Computed values

Within HSE06+D3, Tl6SI4 [#128] is found to have a cell parameter a of 9.007 angstrom and a cell parameter along the c axis of 9.520 angstrom. Measurements on it find a = 9.176, c = 9.588 Å (293 K, diffraction).
Within RPBE, argutite (germanium dioxide) is found to have a cell parameter a of 4.537 angstrom and a cell parameter along the c axis of 2.915 angstrom. In experiments on it, a = 4.39, c = 2.86 Å (rutile).